GGA-PBE gives RbICl (#2) a cell volume per atom of 65.0 Å3/atom.
HSEsol gives CuAgB2S4 (#17) a cell volume per atom of 14.8 Å3/atom.
r2SCAN+rVV10 gives In2ZrBr6 (P4/mnc) a cell volume per atom of 31.4 Å3/atom.
r²SCAN predicts that niobium vanadium oxide (NbVO5) (#2) has a cell volume per atom of 13.0 Å3/atom.
In the lab, CaMg2Sb2 (P-3m1) shows a volume of 28.51 Å³/atom (diffraction). r2SCANh gives calcium magnesium antimonide (CaMg2Sb2) (#164) a cell volume per atom of 28.4 Å3/atom.
GGA-PBE predicts that manganese iron silicide (MnFe3Si2) (#164) has a cell volume per atom of 10.8 Å3/atom.
As measured, Zn6Sb5 (R-3c) has a volume of 24.37 Å³/atom (diffraction). r2SCAN+rVV10 predicts that zinc antimonide (Zn6Sb5) (#167) has a cell volume per atom of 23.4 Å3/atom.
HSE predicts that MgLi2SiSe4 (#82) has a cell volume per atom of 23.9 Å3/atom.